Computed values

When Hg₅SeTe₄ [R3m] is calculated with MACE-MPA-0 (machine-learned potential), the formation enthalpy is -0.19 eV/atom.
We ran DFT-PBEsol on Pt₂GeSi [Pmn2₁] (uniaxial [010] strain of -1.5%) and found that its V/N is 15.5 Å^3/atom.
In experiments on Si (Fd-3m), the volume is 20.02 Å³/atom (diffraction). We ran PET-OMat-S (machine-learned potential) on 4H-Si [P63/mmc] and found that its V/N is 20.4 Å^3/atom.
When In₄AuNi₇ [P2/m] (shear strain of +3% between the [100] and [010] directions) is calculated with DFT (r2SCAN), the calculated bandgap is 0.00 eV.
In experiments on CdSe (P63mc), the hole mass is 0.6 m_e. We ran DFT (r2SCAN) on hexagonal CdSe and found that its hole effective mass m_h* harmonically averaged over directions is 0.268 m_0.
Experiment gives GaV4S8 (R3m) an ordered moment of 0.3 μB (for V, the larger of two sites' moments, at 1.5 K, by neutron diffraction, on a powder). When GaV₄S₈ [F4̄3m] is calculated with DFT (r2SCAN), the maximum local spin moment is 1.265 μB.
When BiNaF₂I₂ [P4mm] is calculated with DFT-PBE, the calculated direct band gap is 1.553 eV.
We ran PBE+D3(BJ) on SnS2 [Fd-3m] (+2.25% biaxial strain in the (001) plane) and found that its V/N is 23.9 Å^3/atom.
When Co₂P [Fm3̄m] (+2.25% (001) biaxial strain, out-of-plane dimension fixed) is calculated with DFT (LDA), the lowest zone-centre optic mode frequency (negative when imaginary) is 289.8 cm^-1.
When HfZrGe2O8 [I-4] is calculated with HSE06@PBE, the calculated direct band gap is 5.930 eV.
When Nb₂HfBa₃O₉ [P4/mmm] is calculated with DFT-PBEsol, the formation enthalpy is -3.18 eV/atom.
When In₅P₄As [Imm2] is calculated with PBE0, the calculated direct band gap is 1.545 eV.